Within r²SCAN, LaVI5O16 in P21/c is found to have a computed band gap of 1.56 eV.
orthorhombic CuGeO3 was studied in r²SCAN (remark: in its own antiferromagnetic order), where its total magnetic moment per atom equals 0.00 μB per atom.
Within GGA-PBEsol, BeTe in F-43m is found to have an average volume per atom of 22.0 Å³/atom.
α-PdSn2 was studied in optB86b-vdW, where its unit cell dimension a equals 6.543 Å and its c-axis length equals 24.637 Å. Measurements on it find a = 6.492, c = 24.363 Å (tetragonal, powder XRD).